First-principles data

According to DFT (r2SCAN), CoNbSc [C2/m] has a volume of 17.1 Å³ per atom.
According to DFT (r2SCAN), O₆PaPuV [P3̄1c] has a volume of 13.7 Å³ per atom.
According to r2SCAN+U, SrFe2F6 [C2/m] has a volume of 14.8 Å³ per atom.
According to r2SCAN+rVV10, CsI₃In₂ [C2/c] has a volume of 46.0 Å³ per atom.
According to DFT (r2SCAN), Na2HfTeO6 [R-3] has a volume of 11.9 Å³ per atom.
At the DFT (r2SCAN) level, In₅Pd₆Y [Cmmm] shows a volume of 18.0 Å³ per atom.
According to r2SCAN+rVV10, C₂₂H₁₈ [P1̄] has a volume of 8.9 Å³ per atom. As measured, it has a volume of 9.33 Å³/atom (150 K, diffraction).
According to DFT (r2SCAN), IrLa₂Ni₃ [R3̄m] has a volume of 16.9 Å³ per atom.
At the DFT (r2SCAN) level, Cu₅SiZn [Cmcm] shows a volume of 12.3 Å³ per atom.
According to DFT (r2SCAN), AsGa₂Pt₈ [P4/mmm] has a volume of 15.4 Å³ per atom.
According to r2SCAN+rVV10, As₆Ce₂Sr₃U [C2/m] has a volume of 28.3 Å³ per atom.
At the r2SCAN+rVV10 level, LaTe₃Y [Pnma] shows a volume of 32.3 Å³ per atom.